Simulation summary

NiPdFe2 (P4/mmm) (+1.5% biaxial strain in the (001) plane) was studied in PBEsol (remark: doubtful), where its mean Fermi velocity equals 4.603 10⁵ m/s.
Al4In7GaN12 (P3m1) was studied in revPBE, where its electron effective mass equals 0.09 m_e.
In experiments on TiO2 (I41/amd), the volume is 11.37 Å³/atom (298 K, diffraction). Within PET-OMAD-S (machine-learned potential), anatase TiO2 (I41/amd) is found to have a volume of 11.3 Å³/atom.
AlAu5 (R32) was studied in PBEsol, where its volume equals 16.6 Å³/atom.
Within MACE-MPA-0 (machine-learned potential), Sc2InN3 (C2/m) is found to have a volume of 11.9 Å³/atom.
In experiments on SnSe (Fm-3m), the volume is 27.27 Å³/atom (diffraction). Within optB88-vdW, rock-salt tin selenide (Fm-3m) is found to have a volume of 29.0 Å³/atom.
Measurements on GaSb (F-43m) find a bulk modulus of 57 GPa (zincblende). gallium antimonide was studied in PBE, where its bulk modulus equals 44 GPa.
Within MS2, Sn2CdMgO6 (R3) (at 8 GPa) is found to have a hole mass (harmonic mean over directions) of 2.159 m_e.